1. B20 NiSi (No. 198): DFT (r2SCAN) compression modulus 203 GPa [expt.: bulk modulus = 161 GPa (powder, diamond anvil cell XRD at room temperature)]
2. Ta16W11Os5 (Im-3m): DFT (r2SCAN) compression modulus 277 GPa
3. CoNiSb₆ (No. 12): DFT (r2SCAN) compression modulus 85 GPa
4. MnAl₃ (No. 139): DFT (r2SCAN) compression modulus 80 GPa